Computed values

Formula	Symmetry	Case	Theory	Remark	Result	measured
Rh3CoP2 (001)	P-4m2, no. 115	-	RPBE	-	ΔE_N (RPBE) -0.27 eV; ΔE_O (RPBE) 0.52 eV; RPBE adsorption energy difference E_ads(N) − E_ads(O) -0.80 eV	-
charge-neutral OV in 3C-SiC with a pair of germanium atoms in cap positions at an applied strain of (−0.5, −0.5, −1.5)%	-	-	ΔSCF r2SCAN with transition dipole from the orbitals	-	spontaneous emission lifetime 27.6 ns	-
ThIr2	Fd-3m	-	GGA-PBE	-	net magnetic moment μ 0.00 Bohr magnetons per atom	-
KNaPtH6	F-43m	-	r²SCAN	-	net magnetic moment μ 0.00 Bohr magnetons per atom	-
Cu: the Cu(111) surface with 1 Cu, 2 O and 1 S added, structure 4197ae	-	-	r²SCAN	-	ΔE vs. initial structure -1.48 eV	-
CoTaAs	Pnma, no. 62	-	r²SCAN	-	net magnetic moment μ 0.26 Bohr magnetons per atom	-
GaN: GaN with 1 C, 1 Mg and 1 H added, and 2 Ga removed, in charge state +1, structure 8d2c77	-	-	r²SCAN	-	ΔE vs. initial structure -2.47 eV	-
TiN/HfO2 (1.9 nm)/SiO2 (0.7 nm) stack with 2 Zr in the cap plane, 3 N in the O plane and 4 Mo in the contact plane	-	-	GGA-PBEsol	-	work per unit area to separate the interface into two free surfaces 7.42 J m⁻²	-
MgCN2	P63/mmc	-	r²SCAN	-	net magnetic moment μ 0.00 Bohr magnetons per atom	-
copper(I) vanadate (112)	I-42m, no. 121	-	r2SCAN+rVV10	-	surface energy σ 0.63 J m⁻²	-
rock-salt TiN	Fm-3m	-	r²SCAN	-	formation energy -1.94 eV/atom	formation enthalpy = -80.5 kcal/mol (face-centred cubic)
Th3O4Se2	I4/mmm, no. 139	-	r²SCAN	-	net magnetic moment μ 0.00 Bohr magnetons per atom	-
PdLaSi3 (100)	I4mm, no. 107	-	r²SCAN	-	work function φ 3.73 eV	-
cubic rubidium hexabromostannate	-	-	HSE	-	calculated energy band gap 2.23 eV	-
GaPt5Cs2P2	I4/mmm, no. 139	spin-unpolarized	r2SCAN+rVV10	-	volume per atom 25.0 Å3/atom	-
Li4TeI2	P-3m1, no. 164	-	r2SCAN+rVV10	-	formation energy -1.21 eV/atom	-
Ge-doped GaAs (1×10¹³ cm⁻³) under +0.4% strain	-	-	effective-mass theory with HSE06 parameters and dopant level	-	E_bind 27.9 meV; RMS radius 3.48 nm	-
uranyl sulfate	P-1, no. 2	-	HSE	-	calculated minimum direct band gap 4.45 eV	-
Y3Sc3CoNi2	P-62m	-	r²SCAN	the magnetic order is undecided	largest local moment 0.76 μ_B; saturation magnetic polarisation J_s 0.04 T; spin polarization ratio at the Fermi energy (absolute value) 9 %; E(lowest non-FM order) − E(FM) 3 meV per magnetic atom	-
Pd2BaP2	P4/mmm, no. 123	-	r²SCAN	-	ρ 6.54 g/cc; ΔE vs. competing phases -9 meV/atom; energy of cohesion 4.31 eV/atom; total density of states (TDOS) at E_F 0.21 per eV per atom	-
PdCsTe (101)	P2_1/c, no. 14	-	r2SCAN+rVV10	-	work function φ 3.03 eV	-
RuSi4P4	P1, no. 1	-	HSE	-	calculated energy band gap 2.23 eV	band gap = 1.9 eV (powder, diffuse reflectance)
LiScRu4Sb2	R-3m	-	r²SCAN	-	volume per atom 15.2 Å3/atom	-
Pd6P	P4/mmm	(201) surface	r²SCAN	-	surface energy σ 1.55 J m⁻²	-